DFT results

1. Ag3SiF7 [Cm, monoclinic], +4.5% biaxial strain in the (100) plane: DFT-PBEsol frequency of the lowest Γ-point optical mode (negative values denote imaginary frequencies) 32.23 1/cm
2. platinum monoboride (PtB) [P63/mmc, hexagonal]: DFT-PBEsol frequency of the lowest Γ-point optical mode (negative values denote imaginary frequencies) 104.7 1/cm
3. MgZn2CdTe4 [Pm, monoclinic]: DFT-HSE06 (remark: without LO-TO splitting) ω_max(Γ) 259 1/cm
4. TiMnCoSn [F-43m, cubic], +3% biaxial strain in the (001) plane: DFT-r2SCAN (remark: without LO-TO splitting) ω_max(Γ) 274 1/cm
5. CuInTe2 [I-42d]: DFT-HSE06 calculated smallest valence-to-conduction band gap at the same k-point 0.967 eV [measured: band gap = 0.93 eV (polycrystal, 295 K, diffuse reflectance)]
6. YGaCO [R-3m, rhombohedral]: DFT-PBEsol mass density 5.765 g/cm3, mean nearest-neighbour distance 2.089 angstrom, unit cell dimension a 3.459 angstrom, lattice parameter c 31.14 angstrom, mean distance between the Ga site and its first-shell neighbors 1.930 angstrom
7. CsRbSbF5 [Amm2], +1.6% biaxial strain in the (100) plane, other dimensions held: DSH calculated smallest valence-to-conduction band gap at the same k-point 8.643 eV
8. Ta3Mo3Al2C4 [P3m1]: DFT-r2SCAN near-Fermi-level density of states (DOS, window half-width ≈ 0.4 eV) 0.566 states/eV per atom
9. CuAgCdSnSSe3 [P1, triclinic]: PET-OMAD-S (machine-learned potential) bulk modulus K 57 GPa
10. LaNi [C2/m, monoclinic]: optB88-vdW volume per atom 25 Å³/atom
11. LaCoSb2 [P4/nmm, tetragonal]: DFT-PBEsol (remark: without LO-TO splitting) ω_max(Γ) 224 1/cm
12. iron diboride (FeB2) [Pnma, orthorhombic], at 15 GPa: PBE0 calculated band gap Eg 1.9 eV